Computed values

We ran r2SCAN on RhAlF6 in R-3 (remark: without LO-TO splitting) and found that its maximum zone-center phonon frequency (no LO-TO splitting) is 658 1/cm.

We ran PBEsol+D3 on SrBaNI in P63mc and found that its computed electronic band gap is 1.8 eV.

We ran rev-vdW-DF2 on Nb5Si in Cmmm and found that its atomic volume is 17 Å3/atom.

We ran LDA on ordered Ga0.5Al0.5N in P-4m2 and found that its computed lowest direct bandgap is 2.934 eV.

In the lab, Hf2Pd (I4/mmm) shows a volume of 19.48 Å³/atom (diffraction). We ran MACE-MPA-0 (machine-learned potential) on Hf2Pd in I4/mcm and found that its atomic volume is 20 Å3/atom.

When TaNb5As2P4 in Imm2 (-3% biaxial strain in the (001) plane) is calculated with r2SCAN, the atomic volume is 16 Å3/atom.

When InGa2AlSb4 in C2/m is calculated with r²SCAN+SOC (remark: doubtful: it includes the strain energy of another functional's geometry), the formation energy per atom is 0.1 eV per atom.

We ran PBEsol on NaRhSSe in R3m and found that its stiffness matrix element C13 is 37.61 GPa, its stiffness matrix element C33 is 81.80 GPa, its stiffness matrix element C44 is 11.87 GPa, its ν (Hill average) is 0.336, its longitudinal wave speed cL in a polycrystal is 4.282 km/s and its vt (polycrystal) is 2.128 km/s.

When Ca2CuO4 in I4/mmm is calculated with r2SCAN, the calculated density is 4.253 g/cm^3, the mean distance to the closest neighbouring atom is 1.991 angstrom, the lattice parameter a is 3.743 angstrom, the c is 11.57 angstrom and the mean Ca-site bond distance (CN = 9) is 2.537 angstrom.

When TiSe2 in R-3m is calculated with PBEsol+DMFT, the long-time d-shell moment in the paramagnet (maximum over sites) is 0.000 Bohr magnetons, the largest instantaneous d-shell magnetic moment is 1.466 Bohr magnetons and the quasi-particle mass in units of the bare band mass is 1.101.

As measured, unstrained MgTe (P63mc) has a volume of 33.00 Å³/atom (diffraction). When zinc-blende MgTe (+1.6% (001) biaxial strain) is calculated with MACE-MPA-0+D3(BJ) (machine-learned potential), the atomic volume is 33 Å3/atom.

We ran MS2 on NiRh2 in Immm and found that its average DOS within approximately ±0.2 eV of the Fermi level is 1.519 states/eV per atom and its Fermi velocity averaged over the Fermi surface is 2.880 10⁵ m/s.

We ran PBEsol on SrNiAgSi2 in F222 and found that its average DOS within approximately ±0.4 eV of the Fermi level is 0.553 states/eV per atom and its maximum phonon frequency at Γ (simulation cell) is 339.6 1/cm.

When Mg5Ni in P4/mmm is calculated with PET-OMat-S (machine-learned potential) (remark: without LO-TO splitting), the maximum zone-center phonon frequency (no LO-TO splitting) is 277 1/cm.

When Zn2ZrO4 in Pbam is calculated with HSE06, the computed electronic band gap is 4.4 eV.

We ran PBEsol on NaMgTeI in P3m1 and found that its long-wavelength index of refraction (isotropic average) is 2.145 and its birefringence (ne − no) is -0.082.

We ran HSE06 on Zr2CO in R-3m (at 4 GPa) and found that its computed electronic band gap is 0.0 eV.

When Ta4NbTiC3 in P3m1 is calculated with HSE06 (remark: doubtful: the k-mesh, or the interpolation on it, may be too coarse), the average DOS within approximately ±0.2 eV of the Fermi level is 0.358 states/eV per atom.

When Ta6C5 in C2/m (+2% (001) biaxial strain) is calculated with SevenNet-l3i5 (machine-learned potential) (remark: without LO-TO splitting), the maximum zone-center phonon frequency (no LO-TO splitting) is 695 1/cm.

We ran r2SCAN on α-B (-2.4% (0001) biaxial strain) and found that its out-of-plane strain ε⊥ for the (0001) orientation is 0.323 %.

When Pb2Mg2S3Se in R-3m is calculated with mBEEF, the effective mass of electrons is 0.43 m_0.

When CoAl2 in Cmcm is calculated with r2SCAN, the calculated density is 4.949 g/cm^3, the mean distance to the closest neighbouring atom is 2.482 angstrom, the lattice parameter a is 3.376 angstrom, the lattice parameter b is 11.60 angstrom, the c is 3.869 angstrom and the mean Co-site bond distance (CN = 12) is 2.623 angstrom.

We ran HISS+SOC on Au2Bi2O2SSe in P4mm (in the Ag2Bi2O2SSe lattice) and found that its computed electronic band gap is 0.7 eV.

When BaGeSi in P-6m2 is calculated with SCAN, the atomic volume is 27 Å3/atom.

We ran LDA on ordered LuTe0.5S0.5 in R3m (remark: doubtful: the average over energy may be far from the value at the Fermi level itself, and can even change the other way) and found that its average DOS within approximately ±0.2 eV of the Fermi level is 0.162 states/eV per atom.

When In2Ga2S5Se in C2 (-4.5% axial strain in the [100] direction) is calculated with HSE06, the longest In–neighbour distance in the first coordination sphere is 2.875 angstrom and the average Poisson strain is 1.685 %.

When unstrained Te (P3121) is measured, the volume is 33.99 Å³/atom (diffraction). When Te in P3121 (+1% uniaxial strain along [0001]) is calculated with PBEsol (remark: doubtful: it relaxed to a cell whose proportions differ from the given one's by over 8%), the atomic volume is 32 Å3/atom.

We ran r2SCAN on Mo3Co in Pm-3n (remark: doubtful) and found that its bulk modulus B0 is 253 GPa.

We ran PET-OMat-S (machine-learned potential) on NaAg2BiBrCl5 in P1 and found that its bulk modulus B0 is 19 GPa.

We ran PBEsol on CsKBe2Br6 in Cm (+1.5% (100) biaxial strain) and found that its strain energy per atom is 1.459 meV/atom and its mean in-plane stress σ∥ (positive = tensile) is 0.471 GPa.

When In2Se in Cmcm is calculated with PBEsol (remark: without LO-TO splitting), the maximum zone-center phonon frequency (no LO-TO splitting) is 134 1/cm.

When Ga4InAl2N7 in R3m is calculated with HSE06, the computed electronic band gap is 2.6 eV.